Q: What does DFT-PBEsol give for CaMg2Sb2 (space group P-3m1) (at 4 GPa)?
A: The elastic constant C33 is 87.21 GPa, the elastic constant C44 is 37.49 GPa, the Poisson's ratio (Voigt–Reuss–Hill average) is 0.271, the vL (polycrystal) is 4.849 km/s, the S-wave velocity of the polycrystalline material is 2.720 km/s and the Debye temperature derived from elastic moduli is 305.3 K.
Measurements on CaMg2Sb2 (P-3m1) at ambient pressure find a longitudinal speed of sound of 4.33 km/s (polycrystal) and a transverse speed of sound of 2.716 km/s (polycrystal).

Q: What does r2SCAN+D3(BJ) give for chalcopyrite copper aluminum disulfide (space group No. 122) (+2% uniaxial strain along [001])?
A: The volume is 18 Å³ per atom.
In experiments on unstrained CuAlS2 (I-42d), the volume is 18.38 Å³/atom (diffraction).

Task: estimate the r2SCANh result for TiSi3O8 (space group No. 10).
Answer: calculated Eg (direct) 2.479 eV

Q: What does SG4 give for In2GaAsSb2 (space group No. 156)?
A: The elastic constant C44 is 21.11 GPa, the Poisson's ratio (Voigt–Reuss–Hill average) is 0.297, the Vickers hardness predicted by an empirical model is 3.526 GPa, the vL (polycrystal) is 3.786 km/s, the S-wave velocity of the polycrystalline material is 2.035 km/s and the Debye temperature derived from elastic moduli is 216.9 K.

Task: estimate the PET-MAD-S 1.6 (machine-learned potential) result for WGa (space group Cmcm).
Answer: volume 15 Å³ per atom

Q: What does DFT-PBEsol give for MgWF6 (space group No. 225)?
A: The vL (polycrystal) is 5.340 km/s, the S-wave velocity of the polycrystalline material is 2.736 km/s and the Debye temperature derived from elastic moduli is 367.8 K.

Q: What does DFT-PBEsol give for wolframite-type gallium tantalate (space group No. 13) (-0.5% uniaxial strain along [100])?
A: The volume is 11 Å³ per atom.

Task: estimate the DFT-r2SCAN result for KNa2PO3S (space group No. 8) (-1% biaxial strain in the (001) plane).
Answer: volume 16 Å³ per atom

Task: estimate the DFT-r2SCAN result for ScAgZn2 (space group No. 225).
Answer: electrical resistivity at 300 K 22 μΩ cm

Q: What does DFT-HSE06 give for Cs2GeCl5I (space group No. 107)?
A: The calculated Eg (direct) is 2.204 eV.

Task: estimate the DFT-r2SCAN result for WNb5 (space group Cmmm).
Answer: average DOS within approximately ±0.2 eV of the Fermi level 1.166 states/eV per atom

Task: estimate the DFT-HSE06 result for CoPtCu10 (space group No. 12) (at 1.5 GPa).
Answer: magnetic moment 0.2 Bohr magnetons per atom

Q: What does r2SCAN+rVV10 give for FePd2Cu (space group No. 123)?
A: The average DOS within approximately ±0.2 eV of the Fermi level is 0.563 states/eV per atom, the average electron speed at the Fermi level is 5.127 10⁵ m/s, the spin polarization near the Fermi level is -55.61 % and the maximum local spin moment is 3.348 μ_B.

Task: estimate the rVV10 result for ZrSn2S3Se3 (space group P3m1) (-1% biaxial strain in the (0001) plane).
Answer: strain-induced change in total energy 2.035 meV per atom and average in-plane normal stress (+ tensile, − compressive) -1.314 GPa

Q: What does HLE17 give for Fe3Co4Ge (space group P4/mmm) (at 8 GPa)?
A: The magnetic moment is 1.9 Bohr magnetons per atom.

Q: What does DFT-PBEsol give for full-Heusler Ba2AuSb (+4.5% biaxial strain in the (001) plane)?
A: The strain-induced change in total energy is 30.27 meV per atom and the average in-plane normal stress (+ tensile, − compressive) is 3.187 GPa.

Task: estimate the PET-OMat-S (machine-learned potential) result for HfTi2GaB (space group No. 123).
Answer: VRH shear modulus G 86.86 GPa, E_Hill 212.7 GPa, elastic constant C11 275.4 GPa, elastic constant C12 60.93 GPa, elastic constant C13 45.00 GPa and elastic constant C33 304.7 GPa

Task: estimate the DFT (LDA) result for WVSe2Te2 (space group No. 156).
Answer: calculated bandgap energy 0.0 eV

Q: What does DFT-r2SCAN give for CaNiZn4 (space group P-6m2)?
A: The average DOS within approximately ±0.2 eV of the Fermi level is 0.450 states/eV per atom, the directionally averaged bare plasma frequency is 5.526 eV, the unscreened plasma energy in the basal plane is 4.865 eV, the ωp ∥ c is 6.654 eV, the ρ0λ averaged over transport directions is 11.83 10⁻¹⁶ Ω m² and the ρλ figure of merit for basal-plane transport is 14.46 10⁻¹⁶ Ω m².

Task: estimate the PET-OMat-S (machine-learned potential) result for MgPt2Ga (space group No. 139).
Answer: elastic constant C44 65.36 GPa, Poisson's ratio (Voigt–Reuss–Hill average) 0.335, vL (polycrystal) 4.127 km/s, S-wave velocity of the polycrystalline material 2.054 km/s and Debye temperature derived from elastic moduli 275.9 K

Task: estimate the DFT-HSE06 result for Ca2Rh3Li (space group R-3m).
Answer: min. optical phonon freq. at Γ (imag. as negative) 110.2 cm⁻¹

Q: What does DSH give for LiIrSe2 (space group No. 166)?
A: The calculated bandgap energy is 2.0 eV.

Q: What does PBEsol+DMFT give for Nb4N5 (space group No. 87) (-1.6% biaxial strain in the (001) plane)?
A: The long-time d-shell moment in the paramagnet (maximum over sites) is 0.000 μ_B, the largest instantaneous d-electron local moment is 1.551 μ_B and the quasiparticle mass enhancement factor m*/mb is 1.065.

Q: What does SevenNet-l3i5 (machine-learned potential) give for Ag2NaInBr4 (space group P2/m) (remark: doubtful: it relaxed to a cell whose proportions differ from the given one's by over 8%; without LO-TO splitting)?
A: The highest optical phonon frequency at Γ is 148 cm⁻¹.